Simulation summary

Li₂NiZrO₄ (C2/m), -1.6% uniaxial strain along [010] by rigid-ion Morse (force field) => volume 10.1 Å³/atom
BAl₃N₄ (Pmm2) by PET-MAD-S 1.6 (machine-learned potential) => volume 9.2 Å³/atom
Ni₉Ga₃C (P4/mmm) by GGA-PBE => volume 11.3 Å³/atom
SnC3 (P-4m2) by PET-OMAD-S (machine-learned potential) => volume 10.2 Å³/atom
WTeO₆ (P4mm) by GGA-PBE (remark: doubtful) => volume 14.0 Å³/atom
2H-CuInO₂ (P6₃/mmc), -3% biaxial strain in the (0001) plane by GGA-PBEsol => volume 13.1 Å³/atom; vs experiment: unstrained CuInO2 (R-3m): volume = 13.60 Å³/atom (diffraction)
B11 TiAg (P4/nmm), +1.6% biaxial strain in the (110) plane by r²SCAN => volume 17.3 Å³/atom; vs experiment: unstrained TiAg (P4/mmm): volume = 17.17 Å³/atom (diffraction)
Mg₃ReH₇ (P6₃/mmc) by GGA-PBE => volume 10.0 Å³/atom
zincblende Sn₀.₅Ge₀.₅ by r²SCAN => volume 28.8 Å³/atom
CrTiCN (Cm), +2.4% uniaxial strain along [010] by GGA-PBE => volume 9.4 Å³/atom
MnVAsSb (P3m1), at 6 GPa by GGA-PBEsol => volume 16.1 Å³/atom
Co₅Pd₂ (C2/m), +3% biaxial strain in the (100) plane by MACE-MPA-0 (machine-learned potential) => volume 12.8 Å³/atom